formula & symmetry & case & method & remark & result & experiment \\
\hline
orthorhombic MgSiN2 & Pna21 & at 6 GPa & hybrid DFT (HSE06) & - & calculated minimum direct energy gap 6.356 eV; median energy of optical transitions 11.21 eV & MgSiN2 (Pna21): smallest direct gap = 6.35 eV (film, optical transmittance) \\
Hf4BP3 & Pm-3m, no. 221 & at 4.5 GPa & hybrid DFT (HSE06) & - & calculated electronic band gap 0.00 eV & - \\
N & P21, no. 4 & at 4 GPa & HSE06+D3(BJ) & - & calculated electronic band gap 8.44 eV & N2 (Pa-3): optical gap = 8.5 eV (film, 6 K, VUV absorption) \\
HfZr2S2Se4 & P3m1, no. 156 & +1.5% biaxial strain in the (0001) plane, other dimensions held & rev-vdW-DF2 & - & median energy of optical transitions 2.671 eV; strain energy per atom 4.575 meV atom⁻¹; half-trace of the in-plane stress tensor (compression negative) 2.058 GPa & - \\
As2STe2 & P2/m, no. 10 & - & r2SCANh & - & calculated electronic band gap 0.63 eV & - \\
HgCaRb2F6 & Fm-3m, no. 225 & - & DFT (r2SCAN) & - & E_f -2.95 eV atom⁻¹ & - \\
HgZn3S3Te & R3m & - & PET-MAD-S 1.6 (machine-learned potential) & - & E_f -0.67 eV atom⁻¹ & - \\
O & P42/mnm, no. 136 & at 4.5 GPa & r2SCAN+D3(BJ) & - & magnetization M 1.00 μ_B/atom & - \\
C9H6CrO3 & P21/m, no. 11 & at 1 GPa & DD-RSH-CAM & - & calculated minimum direct energy gap 6.026 eV & - \\
Ag7Ni3 & C2/m & - & EAM (force field) & - & Hill-averaged shear modulus GH 30.68 GPa; Hill-averaged Young's modulus 84.25 GPa; ν (Hill average) 0.373; polycrystalline longitudinal sound velocity 3.902 km/s; transverse acoustic velocity vT in polycrystalline form 1.756 km/s; θD^el 236.3 K & - \\
BaSrAu2O8 & P1 & - & GW (G₀W₀@r2SCAN) & - & calculated minimum direct energy gap 2.253 eV & - \\
Li2CaAg2As2 & R-3m & - & PET-OMAD-S (machine-learned potential) & - & V/N 18.2 Å3/atom & - \\
IrAg7 & Fm-3m & - & LDA (VWN) & - & N(E) within ~0.2 eV of EF 0.416 states/eV per atom & - \\
PtCo4Mn & P2/m, no. 10 & +3% uniaxial strain along [100] & DFT (PBEsol) & - & lattice parameter along the a axis 4.511 angstrom; b 2.554 angstrom; length of lattice vector c 6.155 angstrom; ρ 11.38 g/cm3; mean nearest-neighbour (NN) spacing 2.453 angstrom; shortest Co–X distance (X in the first shell) 2.397 angstrom & - \\
Zn2CoMn & I4/mmm, no. 139 & - & DFT-LDA & - & N(E) within ~0.2 eV of EF 0.588 states/eV per atom; Fermi-surface average of vF 4.224 10⁵ m/s; spin polarization P close to the Fermi level -37.09 %; largest local magnetic moment (spin contribution) 2.882 μB; magnetocrystalline anisotropy energy (MAE, easy axis positive) 0.103 meV atom⁻¹; magnetocrystalline anisotropy energy density (positive for an easy axis) 1.423 MJ/m³ & - \\
GaNi5As & P4/mmm, no. 123 & - & rMS-RPBEl & - & E_f -0.32 eV atom⁻¹ & - \\
NbZrC2 & P-3m1, no. 164 & - & DFT (r2SCAN) & - & K0 269 GPa & - \\
SnGe2Si3N8 & Pm, no. 6 & - & DFT (r2SCAN) & - & lattice parameter along the a axis 7.865 angstrom; b 3.040 angstrom; length of lattice vector c 7.985 angstrom; ρ 4.568 g/cm3; mean nearest-neighbour (NN) spacing 1.771 angstrom; lattice angle β of the conventional cell 118.8 ° & - \\
YGaB2O6 & R-3 & - & mBEEF & - & V/N 10.2 Å3/atom & - \\
GaAgS2 & P3m1, no. 156 & - & DFT (r2SCAN) & - & Hill-averaged shear modulus GH 21.48 GPa; Hill-averaged Young's modulus 59.26 GPa; C11 113.1 GPa; C12 66.21 GPa; C13 50.72 GPa & GaAgS2 (I-42d): shear modulus = 19 GPa, Young's modulus = 52 GPa \\
Bi7SnCu4Ni2 & Pm, no. 6 & - & MACE-MPA-0 (machine-learned potential) & - & Hill-averaged shear modulus GH 18.68 GPa; Hill-averaged Young's modulus 51.16 GPa; ν (Hill average) 0.369; polycrystalline longitudinal sound velocity 2.976 km/s; transverse acoustic velocity vT in polycrystalline form 1.355 km/s; θD^el 160.4 K & - \\
Ag2SbGaTe4 & Aem2, no. 39 & - & rMS-RPBEl & doubtful: it includes the strain energy of another functional's geometry & E_f -0.08 eV atom⁻¹ & - \\
MoCuF6 & R-3, no. 148 & - & DFT (PBEsol) & - & lattice parameter along the a axis 5.074 angstrom; length of lattice vector c 14.05 angstrom; ρ 4.349 g/cm3; mean nearest-neighbour (NN) spacing 1.936 angstrom & - \\
TaS2 & R-3m, no. 166 & - & HSE06+D3(BJ) & - & N(E) within ~0.2 eV of EF 0.380 states/eV per atom & - \\